Calculated properties

- NiCuAl2 (P4/mmm), (110) surface, 8.3 Å film: DFT-LDA surface energy 1.60 J/m^2
- Ba2SnPbS4 (P21): r2SCAN meta-GGA mean nearest-neighbour (NN) distance of tin for a coordination number of 3 2.577 Å, mean nearest-neighbour (NN) distance of lead for a coordination number of 3 2.747 Å
- Ti3NbO8 (Cmmm, no. 65): DFT-LDA mean density of states in a window of roughly ±0.4 eV centred on EF 0.495 states/eV per atom
- Ti2N2ClBr (Pmm2), sheet, 1 layer: DFT-LDA (remark: doubtful) electron affinity (EA) 5.66 eV
- ordered SnSe0.5Te0.5 (R-3m, no. 166), neutral tin vacancy, vs. pure elements, 28 atoms/cell: GGA-PBE ΔEf 0.94 eV
- orthorhombic CrYO3(001) surface, d_slab = 5.2 Å: GGA-PBEsol (remark: not the ground state) max. atomic spin moment ms 2.218 Bohr magnetons
- fluorite-type CoSi2 (Fm-3m): DFT-LDA mean density of states in a window of roughly ±0.4 eV centred on EF 0.337 states/eV per atom
- ε-InSe: HSE06 hybrid DFT theoretical maximum bandgap in the neighbourhood of the Fermi energy 1.047 eV, theoretical E_LUMO − E_HOMO 1.047 eV; vs observed: band gap = 1.31 eV (4 K, near-band-edge photoluminescence peak)